Within r2SCAN, Au2Mo3 (I4/mmm, #139) is found to have a volume of 16.4 Å³/atom. Pd2Pt (P-3m1, #164) was studied in r2SCAN, where its volume equals 15.0 Å³/atom. Within HSE06, Ir5V (Cmmm, #65) is found to have a volume of 13.7 Å³/atom. CuRhWNb (Pmm2, #25) was studied in BEEF-vdW, where its volume equals 15.1 Å³/atom. ScAgSiSn (Pmmm, #47) was studied in HSE06, where its volume equals 19.2 Å³/atom. Within LDA, PdAg5 (R32, #155) is found to have a volume of 15.7 Å³/atom. Sn2SeTe (Pmm2) was studied in WC, where its volume equals 28.9 Å³/atom. Within B3LYP, wulfenite (MoPbO4) (I41/a, #88) (at 9 GPa) is found to have a volume of 14.1 Å³/atom. Experimentally, MoPbO4 (I41/a) at ambient pressure has a volume of 14.88 Å³/atom (diffraction). GaIn2YN4 (P3m1, #156) was studied in PET-MAD-S 1.6 (machine-learned potential), where its volume equals 15.2 Å³/atom. Within PBEsol, GaZnYLa (Imm2, #44) is found to have a volume of 23.8 Å³/atom. Within r2SCAN, Ti2GaN (R-3m) (at 5 GPa) is found to have a volume of 12.6 Å³/atom. MgCaH2N2 (Pnnm, #58) was studied in r2SCAN, where its volume equals 9.4 Å³/atom. CsMg2Cl5 (C2) was studied in PET-OMat-S (machine-learned potential), where its volume equals 35.0 Å³/atom. Within PBEsol, GaIn6P2As5 (R3m, #160) is found to have a volume of 26.6 Å³/atom. Within r2SCAN, ordered AlP0.5Sb0.5 (Pmc21, #26) (+1% biaxial strain in the (001) plane) is found to have a volume of 25.0 Å³/atom. Within r2SCAN, GaMg (Cmmm, #65) is found to have a volume of 18.5 Å³/atom. As measured, GaMg (I41/a) has a volume of 19.16 Å³/atom (diffraction).